Calculated properties

Formula & Symmetry & System & Functional & Remark & Result & experiment \\
\hline
Ge5Si11 & Pm & +2% biaxial strain in the (010) plane & r2SCAN & - & average volume per atom 21.5 Å³ per atom & - \\
SnZnO2 & P4mm & - & HSE03 & - & calculated minimum vertical band gap 2.470 eV & - \\
trigonal K2GeF6 & - & +1.5% uniaxial strain along [0001] & LDA & - & average volume per atom 12.9 Å³ per atom & unstrained K2GeF6 (P-3m1): volume = 14.13 Å³/atom (diffraction) \\
ordered Cd0.5Zn0.5S0.75Se0.25 & P3m1 & - & PBEsol & - & elastic constant C33 122.5 GPa; elastic constant C44 18.74 GPa; Voigt-Reuss-Hill Poisson ratio ν_VRH 0.345; aggregate compressional wave velocity VP 4.385 km s⁻¹; transverse sound velocity vt of the polycrystalline aggregate 2.132 km s⁻¹; Debye temperature ΘD from the average sound velocity 251.9 K & - \\
V3WS8 & Imm2 & on the lattice of Mo3WS8 & PBE+D3(BJ) & - & density of states within about 0.4 eV of the Fermi energy 0.472 states/eV per atom; spin polarization near the Fermi level -13.60 %; largest atomic spin magnetic moment 0.790 Bohr magnetons & - \\
orthorhombic Ba2In2O5 & - & - & PBEsol & - & electron effective mass m* 0.25 m₀ & - \\
BiAlO3 & R3m & +3% biaxial strain in the (0001) plane & r2SCAN & - & electron effective mass m* 0.35 m₀ & - \\
B11 TiAg & P4/nmm & +1.5% uniaxial strain along [100], other dimensions held & PET-MAD-S 1.6 (machine-learned potential) & without LO-TO splitting & highest optical phonon frequency at Γ 302 cm⁻¹ & - \\
rock-salt SiC & Fm-3m & - & PET-MAD-S 1.6 (machine-learned potential) & - & average volume per atom 8.2 Å³ per atom & SiC (R3m): volume = 10.33 Å³/atom (diffraction) \\
BaMgSe2O7 & Ama2 & - & r2SCAN & - & average volume per atom 13.1 Å³ per atom & - \\
V3B2 & P4/mbm & +3% shear strain between [001] and [100] & r2SCAN & - & average nearest-neighbor distance ⟨dNN⟩ 2.071 Å; shortest center-to-vertex distance in the B coordination polyhedron 1.787 Å; distance from B to its farthest first-shell neighbor 1.787 Å & - \\
Ti2WMoSi4 & Pmm2 & +3% biaxial strain in the (001) plane & PBEsol & - & average volume per atom 14.7 Å³ per atom & - \\